compound, space group, functional, remark, E_f [eV per atom], lab value
PbHgSe2, Pmc21, r2SCAN meta-GGA, -, -0.35, -
FeCo2Rh, I4/mmm, HSE06 hybrid DFT, "doubtful: the run may have ended in a false, metastable or unconverged electronic or spin state", -0.25, -
TaZrInAl, P4mm, GGA-PBEsol, -, -0.21, -
In5As4Sb, #166, DFT-LDA, doubtful: it includes the strain energy of another functional's geometry, -0.08, -
Cs2PbF2Cl4, #139, PET-MAD-S 1.6 (machine-learned potential), -, -1.94, -
Zr4FeCu3, P4/mmm, SevenNet-0 (machine-learned potential), doubtful: it relaxed to a cell whose proportions differ from the given one's by over 8%, -0.13, -
Ti6Bi2P, #189, SCAN+rVV10, -, -0.62, -
strontium chloride, #194, PET-OMAD-S+D3(BJ) (machine-learned potential), -, -2.57, "SrCl2 (Fm-3m): formation enthalpy -828.4 kJ/mol, or -2.862 eV/atom (298 K)"
Ba3Bi2O7, #139, WC, doubtful: it includes the strain energy of another functional's geometry, -2.13, -
Ga2Al2NSb3, Cm, PET-OMat-S (machine-learned potential), -, -0.11, -
1T-titanium disulfide, -, rev-vdW-DF2, -, -1.47, "formation enthalpy -1.475 eV/atom (powder, combustion calorimetry)"
SrTiP2O8, P-3m1, r2SCAN meta-GGA, -, -2.98, -
Rh2Co, #12, GGA-PBEsol, -, 0.06, -
K2HfBr5I, I4mm, SCAN, doubtful: it includes the strain energy of another functional's geometry, -1.85, -
RuAsSe, #4, TM, doubtful: it includes the strain energy of another functional's geometry, -0.45, -
Mg2CuAlSe4, #121, PET-OMat-S (machine-learned potential), -, -0.93, -